Simulation summary

We ran DFT (PBE) on tetragonal MnCoNi6 in P4/mmm, #123 and found that its DOS near E_F (about ±0.2 eV) is 1.145 states/eV per atom, its spin polarisation of the electronic states near the Fermi level is -63.69 % and its max. atomic spin moment m_s is 3.297 μB.

When cubic KCrCl3 in Pm-3m, #221 is calculated with DFT (PBEsol), the DOS near E_F (about ±0.2 eV) is 0.152 states/eV per atom, the spin polarisation of the electronic states near the Fermi level is 100 % and the max. atomic spin moment m_s is 3.627 μB.

We ran DFT (PBEsol) on orthorhombic CaPtCdSn in Amm2, #38 (biaxial ε_∥ = -1.5%, (010) plane) (remark: doubtful: the k-mesh, or the interpolation on it, may be too coarse) and found that its DOS near E_F (about ±0.2 eV) is 0.322 states/eV per atom.

When BaSrCoNiO5 in Pmmm is calculated with DFT-LDA, the DOS near E_F (about ±0.2 eV) is 0.766 states/eV per atom, the spin polarisation of the electronic states near the Fermi level is -75.78 % and the max. atomic spin moment m_s is 1.968 μB.

When B31 NiSi is calculated with DFT-LDA, the DOS near E_F (about ±0.2 eV) is 0.286 states/eV per atom.

When Ir2NiAgAl4 in Cmmm is calculated with DFT (PBE), the DOS near E_F (about ±0.2 eV) is 0.323 states/eV per atom.

We ran WC on orthorhombic LiLaSnP2 in Pmmm, #47 and found that its DOS near E_F (about ±0.2 eV) is 0.293 states/eV per atom.

When rhombohedral BiTiO3 in R3m, #160 (under 2.5 GPa) is calculated with DFT (PBEsol), the DOS near E_F (about ±0.2 eV) is 0.553 states/eV per atom.

We ran DFT (PBE) on Ni3Sn2Sb2 in C2/m (+1% biaxial strain in the (001) plane) and found that its DOS near E_F (about ±0.2 eV) is 0.457 states/eV per atom, its E_strained − E_unstrained is 1.774 meV atom⁻¹ and its average of the two in-plane principal stresses (tension taken as positive) is 1.458 GPa.

We ran PBE+D3(BJ) on VPtSe4 in C2/m and found that its DOS near E_F (about ±0.2 eV) is 0.405 states/eV per atom, its spin polarisation of the electronic states near the Fermi level is 61.01 % and its max. atomic spin moment m_s is 1.264 μB.

When monoclinic Ta2F in C2/m, #12 is calculated with LAK, the DOS near E_F (about ±0.2 eV) is 0.538 states/eV per atom and the average Fermi velocity is 5.376 10⁵ m/s.

We ran DFT (PBEsol) on cubic HgZn2Sn in F-43m, #216 (under 2 GPa) (remark: doubtful) and found that its DOS near E_F (about ±0.2 eV) is 0.371 states/eV per atom.

We ran DFT (PBEsol) on trigonal MgAl2Ge2 in P-3m1, #164 and found that its DOS near E_F (about ±0.2 eV) is 0.181 states/eV per atom.

We ran PBE+D3(BJ) on trigonal AuInTe2 in P3m1, #156 and found that its DOS near E_F (about ±0.2 eV) is 0.230 states/eV per atom.

When hexagonal CoZn in P-6m2, #187 is calculated with WC, the DOS near E_F (about ±0.2 eV) is 1.136 states/eV per atom, the average Fermi velocity is 2.602 10⁵ m/s, the spin polarisation of the electronic states near the Fermi level is -59.73 % and the max. atomic spin moment m_s is 1.319 μB.

We ran DFT (PBE) on orthorhombic Co2ZrSnH6 in Amm2, #38 (spin-restricted) and found that its DOS near E_F (about ±0.2 eV) is 0.491 states/eV per atom and its total energy with respect to the ferromagnetically initialised solution is 1.67 meV per Co atom.

When trigonal Pt2Al3 in P-3m1, #164 (biaxial ε_∥ = -2.4%, (0001) plane) is calculated with DFT (PBE), the DOS near E_F (about ±0.2 eV) is 0.167 states/eV per atom, the E_strained − E_unstrained is 16.59 meV atom⁻¹ and the average of the two in-plane principal stresses (tension taken as positive) is -7.042 GPa.

We ran DFT (PBEsol) on tetragonal YMn2Ge2C in P4/mmm, #123 and found that its DOS near E_F (about ±0.2 eV) is 0.676 states/eV per atom, its spin polarisation of the electronic states near the Fermi level is -24.86 % and its max. atomic spin moment m_s is 0.553 μB.

When rhombohedral ScTiO3 in R-3c, #167 is calculated with DFT (PBEsol), the DOS near E_F (about ±0.2 eV) is 0.451 states/eV per atom, the spin polarisation of the electronic states near the Fermi level is 73.36 % and the max. atomic spin moment m_s is 0.703 μB.

We ran DFT-LDA on dhcp Mg in P63/mmc, #194 (P63/mmc before relaxation) (remark: doubtful) and found that its DOS near E_F (about ±0.2 eV) is 0.470 states/eV per atom and its average Fermi velocity is 8.980 10⁵ m/s.

When CaPbNb2O6 in Amm2 (-3% uniaxial strain along [100]) is calculated with DFT (PBEsol), the DOS near E_F (about ±0.2 eV) is 0.320 states/eV per atom, the E_strained − E_unstrained is 12.38 meV atom⁻¹ and the axial stress under uniaxial loading (tensile positive) is -10.92 GPa.

When trigonal CuCo in P3m1, #156 is calculated with DFT-LDA, the DOS near E_F (about ±0.2 eV) is 0.629 states/eV per atom, the average Fermi velocity is 4.166 10⁵ m/s, the spin polarisation of the electronic states near the Fermi level is -44.74 % and the max. atomic spin moment m_s is 1.623 μB.

When TaVSe5 in I4mm (at 2 GPa) is calculated with r2SCAN meta-GGA, the DOS near E_F (about ±0.2 eV) is 0.606 states/eV per atom.

We ran DFT (PBE) on fcc Cu and found that its DOS near E_F (about ±0.2 eV) is 0.298 states/eV per atom, its average Fermi velocity is 10.91 10⁵ m/s, its intraband plasma frequency ω_p (isotropic average) is 9.088 eV and its ρ × λ (directional average) is 6.534 10⁻¹⁶ Ω m². As measured, it has a plasma energy of 9.3 eV (bulk, Drude parameter).

We ran DFT (PBE) on γ′-Ni3Al and found that its DOS near E_F (about ±0.2 eV) is 0.881 states/eV per atom, its average Fermi velocity is 2.421 10⁵ m/s, its spin polarisation of the electronic states near the Fermi level is -42.74 % and its max. atomic spin moment m_s is 0.264 μB. In experiments on it, the ordered moment is 0.075 μB (cubic Cu3Au type (L1_2), for Ni, magnetisation).

When HfMoN2 in P-3m1 is calculated with PW91, the DOS near E_F (about ±0.2 eV) is 0.285 states/eV per atom.

When rhombohedral ZrWN2 in R-3m, #166 is calculated with revPBE, the DOS near E_F (about ±0.2 eV) is 0.482 states/eV per atom and the average Fermi velocity is 5.884 10⁵ m/s.

We ran DFT (PBEsol) on orthorhombic Au3Pd in Pmmn, #59 and found that its DOS near E_F (about ±0.2 eV) is 0.282 states/eV per atom.

When CsB2C6 in Amm2 is calculated with r2SCAN meta-GGA (remark: doubtful: the k-mesh, or the interpolation on it, may be too coarse), the DOS near E_F (about ±0.2 eV) is 0.223 states/eV per atom.

We ran DFT (PBEsol) on tetragonal LaCu2Sn2 in P4/nmm, #129 (uniaxial [001] strain of +4.5%) (remark: doubtful: the k-mesh, or the interpolation on it, may be too coarse) and found that its DOS near E_F (about ±0.2 eV) is 0.385 states/eV per atom.

When tetragonal Ce2AuO4 in I4/mmm, #139 is calculated with DFT (PBEsol), the DOS near E_F (about ±0.2 eV) is 1.399 states/eV per atom, the spin polarisation of the electronic states near the Fermi level is 89.80 % and the max. atomic spin moment m_s is 0.773 μB.

We ran DFT (PBEsol) on NbPSe in Immm (+1% uniaxial strain along [010]) and found that its DOS near E_F (about ±0.2 eV) is 0.497 states/eV per atom, its E_strained − E_unstrained is 1.389 meV atom⁻¹ and its axial stress under uniaxial loading (tensile positive) is 2.360 GPa.